DFT results

PBEsol run on In3Se4 (R-3m) finished: phonon-limited electrical resistivity at 300 K in the lowest-resistivity direction = 40.99 uOhm cm, ratio of the resistivity along the least conductive direction to that along the most conductive = 4.52, phonon contribution to the electrical resistivity at 77 K (Ziman formula) = 11.81 uOhm cm, temperature coefficient of the phonon-limited resistivity at 300 K = 0.343 % per K, τ_Drude(300 K) = 7.6 fs, Drude plasma frequency ω_p from PBEsol = 3.41 eV
r²SCAN+rVV10 run on BaTe3 (barium telluride) (P-42_1m), (301) slab (remark: perhaps lowered by a distortion) finished: surface energy σ = 0.49 J/m^2
r2SCAN run on VFe6Ge (vanadium iron germanide) (R-3m), (01-15) slab finished: surface energy σ = 2.27 J/m^2
PBEsol run on LaCuSi (lanthanum copper silicide) (P6_3/mmc) finished: mean atomic volume = 20.7 Å3/atom; vs measured: volume 21.41 Å³/atom (diffraction)
r2SCAN run on Ca2Zr7O16 (R-3) finished: theoretical band gap = 4.43 eV
r2SCAN run on Mg-Ag-Ga compound Mg3Ag2Ga9 (Immm) finished: mean atomic volume = 18.0 Å3/atom
r2SCAN run on Hf3ZrBN3 (R3m) finished: shear modulus G = 159 GPa, Young's modulus E = 391 GPa
r²SCAN+rVV10 run on HgAg2SiSe2S2 (C2) finished: mean atomic volume = 23.3 Å3/atom
HSE06 run on Hg3SeS2 (Fdd2) finished: theoretical band gap = 0.18 eV
r²SCAN+rVV10 run on HgBeSe2 (mercury beryllium selenide) (I-42d), (102) slab finished: E_vac − E_VBM = 5.94 eV
HSE06 run on Y4C2F (Imma) finished: mass density = 4.99 g/cm^3, energy relative to competing phases = 49 meV per atom
r2SCAN run on La-Cu-Bi compound La3Cu3Bi4 (I-43d) finished: mass density = 9.35 g/cm^3, energy relative to competing phases = 22 meV per atom, cohesive energy = 4.03 eV atom⁻¹